NbAs₂O₆ in Pbca; DFT (PBEsol); theoretical band gap 0.00 eV
MgReSbBi in I4/mmm, at 2 GPa; DFT (PBEsol); change in volume -2.606 %
lithium metathioborate (LiBS₂) in P3m1, [0001] axis strained uniaxially by +2%; rev-vdW-DF2; volume 15.3 Å³ per atom
KGeI₂Br in P4/mmm; AM05; volume 37.9 Å³ per atom
Co₇Pd in Fmmm; vdW-DF-cx; volume 11.1 Å³ per atom
InTi₆Sb in P6̄m2, under 7.5 GPa; DFT (PBEsol); density of states within about 0.2 eV of the Fermi level 1.042 states/eV per atom
ordered MnP₀.₅As₀.₅ in P6̄m2; SevenNet-l3i5 (machine-learned potential); formation energy -0.41 eV per atom
B₈N₇P in Fmm2; vdW-DF-cx; hole mass (harmonic mean over directions) 0.861 m_e
CuAlCr2Se6 in R3; DFT (PBEsol); density of states within about 0.2 eV of the Fermi level 0.555 states/eV per atom; spin polarisation near the Fermi level 51.94 %; largest spin moment on one atom 2.515 μB
ordered Ge₀.₅Si₀.₅O₂ in Cmmm, (100) in-plane biaxial strain of -0.5%; DFT (PBE); energy relative to the unstrained cell 1.033 meV/atom; mean in-plane stress, positive in tension -3.265 GPa
ordered Al₀.₇₅Ga₀.₂₅As in P4̄3m, (111) in-plane biaxial strain of +3%; HSE06 hybrid DFT (remark: doubtful: it includes the strain energy of another functional's geometry); energy relative to the unstrained cell 35.71 meV/atom
Pt2Pd2GeSi3 in Pm; PET-OMAD-S (machine-learned potential); bulk modulus 164 GPa
niobium dioxide (NbO₂), atomically thin sheet, biaxially strained in plane by +0.5%; optB88-vdW; energy relative to the unstrained cell 0.537 meV/atom; mean in-plane stress, positive in tension 1.379 N/m
Pb₃ZnO₄ in I4mm; MACE-MPA-0+D3(BJ) (machine-learned potential); volume 18.7 Å³ per atom
Bi₂Mg₂Yb in P3̄m1, (0001) in-plane biaxial strain of -1.2%; DFT (PBE); lowest optical phonon at the zone centre (negative if imaginary) 55.64 cm⁻¹
In5GaSe6, sheet; optB86b-vdW (remark: doubtful); ionization potential 5.97 eV
LiK₂SbI₆ in Fm3̄m; DFT (PBEsol); volume 40.1 Å³ per atom
ordered BaZr₀.₅Ti₀.₅O₃ in P4/mmm, (100) in-plane biaxial strain of +1%; DFT (PBEsol); volume 13.9 Å³ per atom
Sn2Pb2S3Te, sheet; HSE06@PBE; theoretical smallest direct gap 0.479 eV
ordered Ga₀.₅Al₀.₅As₀.₅Sb₀.₅ in P3m1; DFT-LDA (remark: without LO-TO splitting); highest zone-center phonon frequency 329 cm⁻¹
ordered In₀.₅Ga₀.₂₅Al₀.₂₅P in P3m1, ordered P3m1 structure with 20% unlike-atom pairs; PET-OMAD-S (machine-learned potential); volume 22.8 Å³ per atom
NiWZr in Imma, (001)-layered antiferromagnetic order; r2SCAN meta-GGA; volume 16.3 Å³ per atom
Zn₆PrLaSi₄ in P6/mmm, (0001) in-plane biaxial strain of -1.2%; PET-OMat-S (machine-learned potential); energy relative to the unstrained cell 2.105 meV/atom; mean in-plane stress, positive in tension -1.506 GPa
molybdenum phosphide (MoP) in Pnma; DFT (PBE); volume 14.6 Å³ per atom [experimental value: MoP (P-6m2): volume 14.35 Å³/atom (diffraction)]